* Co3Al (P-6m2): GGA-PBE magnetization M 1.01 μ_B/atom
* α-NiS (P63/mmc): GGA-PBE a 3.451 Å, unit-cell edge length c 5.190 Å, mass per unit volume 5.631 g/cm³, mean nearest-neighbor separation 2.378 Å; vs experiment: a = 9.616 Å (hexagonal), density 5.5 g/cm³ (NiAs type)
* ZrO2 (Pca21), +0.5% biaxial strain in the (001) plane: GGA-PBEsol (remark: without LO-TO splitting) highest optical phonon frequency at Γ 705 cm⁻¹; vs experiment: unstrained ZrO2 (monoclinic, P21/c): highest zone-centre phonon 753 cm⁻¹ (powder, Raman spectroscopy)
* zinc-blende GaN: HSE06 calculated electronic band gap 2.83 eV; vs experiment: band gap 3.3 eV (zincblende, 0 K, direct)
* Ba3SSe2 (P-6m2): PET-OMat-S+D3(BJ) (machine-learned potential) volume per atom 34.9 Å³ per atom
* SnGe (Imm2), +2% biaxial strain in the (010) plane, other dimensions held: PET-OMAD-S (machine-learned potential) strain energy E_s 7.643 meV per atom, mean in-plane stress σ_∥ (positive = tensile) 2.075 GPa
* LiSe2NbO7 (Cmcm): LDA harmonic average of the effective mass of holes over crystal directions 1.036 mₑ
* In4AlP2Sb3 (Imm2), +0.5% biaxial strain in the (001) plane: MACE-MPA-0 (machine-learned potential) volume per atom 30.6 Å³ per atom
* ordered Zr0.4Ti0.6N (R-3m), (0001) in-plane biaxial strain of +1%: PW91 density of states within about 0.2 eV of the Fermi energy 0.412 states/eV per atom
* TaSc3O7 (C222_1): GGA-PBEsol m_e* 1.58 mₑ
* ordered In0.5Ga0.5P0.5As0.5 (P3m1), (0001) in-plane biaxial strain of +2.4%: GGA-PBEsol strain energy E_s 11.26 meV per atom, mean in-plane stress σ_∥ (positive = tensile) 3.061 GPa
* ordered Ge0.25Si0.75 (C2/m), uniaxial strain ε = -0.75% along [100]: HSE06@PBE calculated minimum direct band gap 1.458 eV
* Zn2MgS3 (P3m1): GGA-PBEsol (remark: without LO-TO splitting) highest optical phonon frequency at Γ 379 cm⁻¹
* Zr5HfN6 (P-6m2): PET-OMat-S (machine-learned potential) (remark: without LO-TO splitting) highest optical phonon frequency at Γ 620 cm⁻¹
* SnGe3 (P-4m2), +2% biaxial strain in the (110) plane: GGA-PBE volume per atom 28.1 Å³ per atom
* MnPbSe2 (I4_1/amd): SevenNet-0 (machine-learned potential) lowest optical-branch frequency at the BZ center (negative for an imaginary mode) 36.83 cm⁻¹
* GeBi2Ga2Te7 (P3m1), at 1.5 GPa: r2SCAN+rVV10 (remark: doubtful: the average over energy may be far from the value at the Fermi level itself, and can even change the other way) density of states within about 0.4 eV of the Fermi energy 0.269 states/eV per atom
* V2O5 (Cmmm): GGA-PBEsol mass per unit volume 3.829 g/cm³, mean nearest-neighbor separation 1.802 Å, a 3.608 Å, b-axis length 12.12 Å, unit-cell edge length c 3.606 Å, average distance from the V site to its 6 nearest neighbors 1.864 Å; vs experiment: V2O5 (orthorhombic, Pmmn): density 3.35 g/cm³ (theoretical density)
* ordered K0.5Na0.5Cl (R-3m): RPBE lowest optical-branch frequency at the BZ center (negative for an imaginary mode) 86.95 cm⁻¹
* HfZrSe6, sheet, +3% biaxial strain in its plane: LDA+SOC (remark: doubtful) conduction band minimum below the vacuum level 5.08 eV
* ReAgO4 (I4_1/a), (100) in-plane biaxial strain of +2.4%: HSE06@PBE calculated minimum direct band gap 3.994 eV
* Ta3Si3C5 (Cm), +1% biaxial strain in the (001) plane: PW91 density of states within about 0.4 eV of the Fermi energy 0.199 states/eV per atom
* FeSe (P6_3/mmc): GGA-PBEsol volume per atom 14.8 Å³ per atom; vs experiment: volume 17.02 Å³/atom (diffraction)
* Ba4PbO5 (I4/mmm): GGA-PBE harmonic average of the effective mass of holes over crystal directions 0.460 mₑ